| compound | symmetry | case | functional | remark | result | measured |
|---|---|---|---|---|---|---|
| CaSrHfTiO6 | F-43m | - | DFT-PBE | - | E_f -3.22 eV per atom | - |
| MgAgAs-type LuNiSb | - | (111)-plane biaxial strain: +2.4% | DFT-PBEsol | - | E_strained − E_unstrained 13.76 meV/atom; avg. in-plane stress (+ = tension) 4.553 GPa | - |
| Mg2 O4 V1 | Fd3̄m | FM ordering | DFT (LDA) | - | maximum site-projected spin moment 0.920 Bohr magnetons | - |
| Mg3SSeTe | P3m1 | at 2 GPa | DFT-PBE | - | cell length a 4.215 Å; c lattice constant 10.41 Å; density 3.231 g/cm³; average nearest-neighbor distance ⟨dNN⟩ 2.534 Å; smallest first-neighbour distance of tellurium 2.699 Å; d_max from Te to its first coordination shell 2.763 Å | - |
| Li3PO4 | Pnma | - | PBE+D3(BJ) | - | calculated band-gap energy 5.86 eV | optical gap = 8.37 eV (single crystal, 78 K, optical absorption edge at K = 100 cm-1) |
| Ag2 Cd3 Cu7 | P4̄m2 | - | PET-OMat-S (machine-learned potential) | - | bulk modulus 101 GPa | - |
| Li2 Mn1 N2 | P3̄m1 | ε_[11̄00] = +0.75%, uniaxial | optB86b-vdW+U | - | maximum site-projected spin moment 3.305 Bohr magnetons | - |
| Ag1 Au1 Br1 I1 | P3m1 | - | PBE+D3(BJ) | - | E_f -0.19 eV per atom | - |
| GeSSe | - | sheet | vdW-DF2 | - | work function Φ 6.12 eV | - |
| Ga1 In1 O5 Zn2 | P6₃/mmc | (0001)-plane biaxial strain: +3% | GLLB-SC | - | average electron effective mass 0.26 m_e | unstrained Ga1 In1 O5 Zn2 (P63/mmc): electron mass = 0.2 m_e (Seebeck coefficient against carrier density) |
| Al1 In2 N4 Y1 | Cm | - | DFT-PBE | doubtful | static dielectric constant ε0 12.7 | - |
| Co1 Ni1 Pt1 Si6 | I4mm | - | DFT-PBE | - | near-Fermi-level density of states (DOS, window half-width ≈ 0.2 eV) 0.175 states/eV per atom | - |
| Bi1 Mg2 | P6/mmm | - | SevenNet-0 (machine-learned potential) | doubtful: it relaxed to a cell whose proportions differ from the given one's by over 8% | volume per atom 26.4 A^3/atom | - |
| C5 Hf2 Si3 | R3m | - | optB88-vdW | - | E_f 0.34 eV per atom | - |
| Sb2 Te3 | - | sheet | DFT-PBE | - | electron affinity (EA) 4.18 eV | - |
| PbO | - | sheet | DFT-PBE | - | average electron effective mass 0.38 m_e | - |